Simulation summary

According to DFT (r2SCAN), silver aluminum selenide (P-4m2) has a V/N of 24.5 Å^3/atom. Experiment gives AgAlSe2 (I-42d) a volume of 23.83 Å³/atom (diffraction).
At the vdW-DF-C09 level, Ir at the Rh position (Ir_Rh) (next to 1 P) in Rh2Ni2AsP (P4mm) (1 out of 8) (remark: doubtful: it includes the strain energy of another functional's geometry) shows a ΔE_sub of 0.87 eV.
At the DFT (PBEsol) level, a ScMn4P2(0 0 1) slab (P4_2/mnm) (thickness t = 9.1 Å) (remark: doubtful) shows an electronic DOS in a window of about ±0.2 eV centered on the Fermi energy of 0.853 states/eV per atom.
According to mBEEF, SrCuSi3 (I4mm) has an electronic DOS in a window of about ±0.4 eV centered on the Fermi energy of 0.198 states/eV per atom.
At the DFT (PBEsol) level, the (010) surface of TiTa2Mo (Immm) (4.6 Å film) shows a specific surface energy of 2.50 J/m^2.
According to GW (G0W0 from r²SCAN), an Al3As2Sb(10-10) slab (P6_3mc) (thickness t = 3.6 Å) has a calculated lowest direct band-gap energy E_dir of 3.530 eV.
According to DFT (PBEsol), BeCd4Se5 (I-4) has a V/N of 25.4 Å^3/atom.
At the DFT (PBEsol) level, SrPb2TeSe2 (Imm2) shows an avg. distance from Se to its 6 NNs of 3.102 Å.
At the hybrid DFT (HSE06) level, an Ir5ZnAl4(1 0 1) slab (P4/mmm) (thickness t = 11.7 Å) shows a work function Φ of 3.77 eV.
According to DFT (r2SCAN), a LaNiAu2(0 0 1) slab (Cmcm) (thickness t = 3.7 Å) has an electronic DOS in a window of about ±0.2 eV centered on the Fermi energy of 0.633 states/eV per atom.
At the hybrid DFT (HSE06) level, L12 FePt3 (Pm-3m) shows a calculated band gap of 0.00 eV.
According to r²SCAN+rVV10, a neutral Cu vacancy in a sheet of CuGeO3 (30-atom cell, from the pure elements) (remark: not the ground state; doubtful: it includes the strain energy of another functional's geometry) has an E_f of 3.24 eV.
According to DFT (r2SCAN), the (11-20) surface of Zr2Ni3CuGa2 (P3m1) (6.1 Å film) has a work function Φ of 4.47 eV.
At the hybrid DFT (HSE06) level, the (10-10) surface of Zr6CO2 (P-31m) (4.9 Å film) (remark: doubtful: it includes the strain energy of another functional's geometry) shows a specific surface energy of 1.64 J/m^2.
At the DFT (PBEsol) level, SrNi2ZnF8 (Cmmm) shows a Debye characteristic temperature from elastic data of 359.1 K.
According to hybrid DFT (HSE06), ScAgZn4 (P63mc) has a calculated band gap of 0.00 eV.
According to PET-OMat-S (machine-learned potential), Fe4Rh5Cu (P4/mmm) has a C44 of 106.0 GPa, a ν (Hill average) of 0.337, a longitudinal sound velocity vl (polycrystalline) of 5.173 km s⁻¹, a S-wave velocity of the polycrystalline material of 2.564 km s⁻¹ and a Debye characteristic temperature from elastic data of 360.3 K.
According to rVV10, a 2D form of BiRhBr6 (C2) (1 ML) has a cleavage energy of 0.25 J/m^2.
According to SOGGA, Ti2IrGe2 (P4/mnc) has an electronic DOS in a window of about ±0.4 eV centered on the Fermi energy of 0.672 states/eV per atom.
According to hybrid DFT (HSE06), a neutral C-on-Si antisite (C_Si) (next to 1 C) in Si3CGe2 (C222_1) (24-atom supercell, referenced to the pure elements) (remark: doubtful: it includes the strain energy of another functional's geometry) has an E_f of 2.73 eV.
According to r²SCANh, As substituting for S (next to 1 Th) in Cs2BaThS4 (P2/m) (12.5% As) has a calculated E_gap (HOMO-LUMO) of 1.145 eV, a net spin magnetisation per cell of 1 Bohr magnetons and a largest local magnetic moment (spin contribution) of 0.606 Bohr magnetons.
At the DFT (r2SCAN) level, F at the O position (F_O) (site 5 of 5) in U3H2O10 (P-1) (1 out of 20) shows a calculated largest gap near EF of 1.842 eV and a calculated E_gap (HOMO-LUMO) of 0.575 eV.
At the MACE-MPA-0 (machine-learned potential) level, BaSr3Sb2O (I4mm) shows a K0 of 38 GPa.
At the mBEEF level, Sb substituting for Ge in Ba4GeP (Fddd) (1 in 4) shows an electronic DOS in a window of about ±0.4 eV centered on the Fermi energy of 0.527 states/eV per atom.
At the HSEsol level, a Sn2GeSiO8(1 0 0) slab (Imm2) (thickness t = 9.7 Å) shows an electron affinity χ of 5.36 eV.
At the DFT (PBEsol) level, a neutral Hf vacancy in K2HfTaO6 (Fm-3m) (40-atom cell, from the pure elements) shows an E_f of 18.02 eV.
According to WC, a CoPdAu2Sn4(0 1 0) slab (C2/m) (thickness t = 8.3 Å) has an electronic DOS in a window of about ±0.2 eV centered on the Fermi energy of 0.696 states/eV per atom.
According to DFT (r2SCAN), a δ-Pd2Al3(10-10) slab (thickness t = 10.9 Å) has an electronic DOS in a window of about ±0.2 eV centered on the Fermi energy of 0.350 states/eV per atom.
According to DFT-LDA, a Ca3SnSe4(1 1 0) slab (P4/mmm) (thickness t = 14.7 Å) (remark: doubtful: it includes the strain energy of another functional's geometry) has a specific surface energy of 0.48 J/m^2.
At the DFT (PBEsol) level, the (110) surface of Eu2RuH6 (Fm-3m) (7.8 Å film) shows a total magnetic moment per atom of 1.56 μ_B/atom.
According to DFT (PBEsol), La2PdZnAs2O2 (P-4m2) has an electronic DOS in a window of about ±0.4 eV centered on the Fermi energy of 0.387 states/eV per atom.
According to r²SCAN+D3(BJ), HfZrTa2Se8 (C2/m) has an electronic DOS in a window of about ±0.4 eV centered on the Fermi energy of 0.364 states/eV per atom.